Simulation summary

Within rigid-ion Morse (force field), rock-salt ZnO in Fm-3m (+1.5% uniaxial strain along [001]) is found to have a volume of 9.1 Å³ per atom. Experimentally, unstrained ZnO (P63mc) has a volume of 11.80 Å³/atom (diffraction).
tetragonal MnNiAl₂ in #123 was studied in MACE-MPA-0 (machine-learned potential), where its formation energy equals -0.48 eV per atom.
tetragonal NpSi₃ in #123 was studied in DFT (PBEsol), where its volume equals 15.5 Å³ per atom.
Within r2SCAN meta-GGA, rhombohedral CaBi₂TiO₆ in #146 is found to have a mean electron effective mass of 1.63 electron masses.
Within rev-vdW-DF2, SnH2F2 in C2/c is found to have a mean electron effective mass of 0.99 electron masses.
monoclinic C₁₀H₄Bi₂S₂ in #14 (+2% (001) biaxial strain) was studied in r2SCAN+D3(BJ), where its volume equals 14.6 Å³ per atom.
Within DFT (PBEsol), tetragonal La₂NiAl₄Ge₂ in #139 is found to have a volume of 19.7 Å³ per atom.
Within PBEsol+SOC, trigonal Ti₃CoPt₂Si₃ in #156 is found to have a density of states within about 0.2 eV of the Fermi level of 0.574 states/eV per atom.
alpha-molybdenum diboride in #191 (-0.5% [11̄00] uniaxial strain) was studied in r2SCAN meta-GGA, where its volume equals 8.7 Å³ per atom. Experiment gives unstrained MoB2 (P6/mmm) a volume of 8.27 Å³/atom (diffraction).
Within r2SCAN meta-GGA, trigonal Sr₂ScFe₃O₉ in #164 is found to have a formation energy of -2.27 eV per atom.
Within r2SCAN meta-GGA, low-cristobalite AlPO4 in C2221 is found to have a formation energy of -2.92 eV per atom. In experiments on AlPO4 (hexagonal, P3121), the formation enthalpy is -1734 kJ/mol (298.15 K).
Within B3PW91, orthorhombic Ag₂HgSnS₂Se₂ in #38 (remark: doubtful: it includes the strain energy of another functional's geometry) is found to have an energy relative to the Fmm2 order of 1.248 meV/atom.
Within TM, tetragonal Pd₂CuIn in #123 (+2% (110) biaxial strain) is found to have a density of states within about 0.2 eV of the Fermi level of 0.232 states/eV per atom and a mean Fermi velocity of 5.777 10⁵ m/s.
tetragonal Ni₃Pt₄Cu in #123 (+3% [001] uniaxial strain) was studied in DFT-LDA, where its energy relative to the unstrained cell equals 5.534 meV/atom and its uniaxial stress, positive in tension equals 4.926 GPa.
Within DFT (PBEsol), NbCo4Ti5 in P4/mmm (on the lattice of NbCo4Al5) is found to have a net magnetic moment of 0.13 μB per atom.
rhombohedral KSbF₆ (potassium hexafluoroantimonate(V)) in #148 was studied in PBEsol+SOC (remark: doubtful), where its hole mass (harmonic mean over directions) equals 7.673 m_e.